First-principles data

rhombohedral BiP3S2Te4 (R3m)
functional: rVV10
V/N: 25.9 Å³/atom

triclinic BeCu2SnSeS3 (P1)
functional: HSE06 hybrid DFT
V/N: 19.3 Å³/atom

tetragonal LaCoNiP2 (I-4m2), under biaxial strain of -1% in the (001) plane
functional: r2SCAN meta-GGA
V/N: 16.0 Å³/atom

anatase-type zirconia
functional: rigid-ion Morse (force field)
V/N: 14.2 Å³/atom
measured: ZrO2 (P21/c): volume = 11.70 Å³/atom (diffraction)

tetragonal YCo2P2 (I4/mmm), under biaxial strain of -0.8% in the (100) plane
functional: OFR2
V/N: 13.4 Å³/atom

orthorhombic Sr2PtP (Amm2)
functional: HSE06 hybrid DFT
V/N: 26.5 Å³/atom

trigonal PbSi2CGe2 (P3m1), under biaxial strain of +1% in the (11-20) plane
functional: HISS
V/N: 20.2 Å³/atom

D019 WCo3 (P63/mmc), -1.5% biaxial strain in the (10-10) plane
functional: DFT (PBEsol)
V/N: 10.9 Å³/atom
measured: unstrained WCo3 (P63/mmc): volume = 11.69 Å³/atom (diffraction)

cubic Ta3Pt (Pm-3n)
functional: DFT-LDA
V/N: 16.7 Å³/atom

tetragonal Na2BeGeS4 (I-4)
functional: DFT-LDA
V/N: 19.6 Å³/atom

tetragonal TaNb2IrNi2 (I4/mmm)
functional: r2SCAN meta-GGA
V/N: 14.7 Å³/atom

Zn4SSeTe2 (Cm)
functional: HSE06 hybrid DFT
V/N: 25.2 Å³/atom

hexagonal W4TiC5 (P-6m2)
functional: DFT (PBEsol)
V/N: 10.3 Å³/atom

tetragonal AlB2N3 (I-4m2)
functional: r2SCAN meta-GGA
V/N: 7.3 Å³/atom

monoclinic Sr2Ag4AlPbGe2 (C2)
functional: DFT (PBEsol)
V/N: 22.2 Å³/atom

MgCdTe2 (P-4m2), +2.4% biaxial strain in the (001) plane
functional: HSE06 hybrid DFT
V/N: 35.0 Å³/atom

rhombohedral graphite (carbon)
functional: rVV10
V/N: 8.9 Å³/atom
measured: volume = 8.74 Å³/atom (diffraction)

tetragonal SrIrRhB2 (I-4m2)
functional: HSE12s
V/N: 16.1 Å³/atom

monoclinic Ba2CuAgCd2S5 (Cm), under biaxial strain of +2.25% in the (001) plane
functional: MACE-MPA-0+D3(BJ) (machine-learned potential)
V/N: 23.8 Å³/atom

Rb2MgSiSe4 (I-42m)
functional: MACE-MPA-0 (machine-learned potential)
V/N: 30.2 Å³/atom

rhombohedral Zr2GaAl3 (R-3m)
functional: DFT (PBEsol)
V/N: 17.1 Å³/atom

orthorhombic LaSn (Cmcm)
functional: DFT (PBEsol)
V/N: 30.9 Å³/atom

hexagonal Sb2Te (P-3m1)
functional: vdW-DF
V/N: 37.1 Å³/atom

rhombohedral Ga3AlAs3N (R3m)
functional: DFT-LDA
V/N: 19.3 Å³/atom